Simulation summary

We ran MACE-MPA-0 (machine-learned potential) on GaScN2 [P3m1, no. 156] and found that its atomic volume is 13 Å3/atom.
When Zn3Cd2SeTe4 [R3m, no. 160] (-1.6% [1-100] uniaxial strain) is calculated with Stillinger-Weber (force field), the atomic volume is 29 Å3/atom.
When Sr2Sc2CAs2 [P-6m2] is calculated with SevenNet-l3i5 (machine-learned potential), the atomic volume is 25 Å3/atom.
When γ-GaSe is calculated with PBE+D3(BJ), the atomic volume is 25 Å3/atom. Experiment gives GaSe (P63/mmc) a volume of 24.24 Å³/atom (diffraction).
We ran PET-OMAD-S (machine-learned potential) on Zr2MoN3 [P-3m1] and found that its atomic volume is 11 Å3/atom.
When NiIrGeSi [Pmc21, no. 26] is calculated with PBEsol, the atomic volume is 14 Å3/atom.
We ran PET-OMAD-S (machine-learned potential) on ZnPdAl2 [Fm-3m] and found that its atomic volume is 14 Å3/atom.
We ran LDA on Pt3Mg3ZnSn [Pmm2] and found that its atomic volume is 16 Å3/atom.
We ran PBE on Hf4AlC3 [P63/mmc] and found that its atomic volume is 15 Å3/atom.
When Sn3Fe13 [Pm-3m, no. 221] (pressurized to 2.5 GPa) is calculated with MACE-MPA-0 (machine-learned potential), the atomic volume is 13 Å3/atom.
We ran EAM (force field) on FeNi [P-6m2, no. 187] and found that its atomic volume is 11 Å3/atom. In the lab, FeNi (P4/mmm) shows a volume of 11.49 Å³/atom (diffraction).
We ran SevenNet-l3i5 (machine-learned potential) on wurtzite GaAs [P63mc, no. 186] (pressurized to 2 GPa) and found that its atomic volume is 23 Å3/atom. In experiments on GaAs (F-43m) at ambient pressure, the volume is 22.59 Å³/atom (diffraction).
When AlGa2As3 [P3m1, no. 156] is calculated with GFN1-xTB (tight binding), the atomic volume is 23 Å3/atom.
When Al2GaN3 [P3m1, no. 156] (ordered, space group P3m1, 17% unlike pairs) is calculated with MACE-MPA-0+D3(BJ) (machine-learned potential), the atomic volume is 11 Å3/atom.
When Al2YLaO6 [P4/mmm, no. 123] is calculated with MACE-MPA-0 (machine-learned potential), the atomic volume is 11 Å3/atom.
When ZnTe [F-43m, no. 216] is calculated with Stillinger-Weber (force field), the atomic volume is 28 Å3/atom. As measured, it has a volume of 28.22 Å³/atom (diffraction).
We ran PBEsol on SnHf2GeO8 [Immm, no. 71] (pressurized to 2.5 GPa) and found that its atomic volume is 12 Å3/atom.
We ran LDA on Pb5C4Ge [R3m, no. 160] and found that its atomic volume is 19 Å3/atom.
We ran GFN1-xTB (tight binding) on Ga6P4SbAs [Pm, no. 6] (-2.4% biaxial strain parallel to (001)) and found that its atomic volume is 23 Å3/atom.
When CuPrO2 [R-3m, no. 166] (+2% [1-100] uniaxial strain) is calculated with PET-OMat-S (machine-learned potential), the atomic volume is 18 Å3/atom. When unstrained CuPrO2 (R-3m) is measured, the volume is 17.34 Å³/atom (diffraction).
When NiCoSi2 [Pmc21, no. 26] is calculated with PET-OMat-S (machine-learned potential), the atomic volume is 12 Å3/atom.
When HfMoO5 [Pm] is calculated with r2SCAN, the atomic volume is 13 Å3/atom.
We ran PBEsol on HfSiN2O [Cc, no. 9] and found that its atomic volume is 15 Å3/atom.
We ran SevenNet-0 (machine-learned potential) on Cu7Ag2NiPt2 [Pmmm, no. 47] and found that its atomic volume is 13 Å3/atom.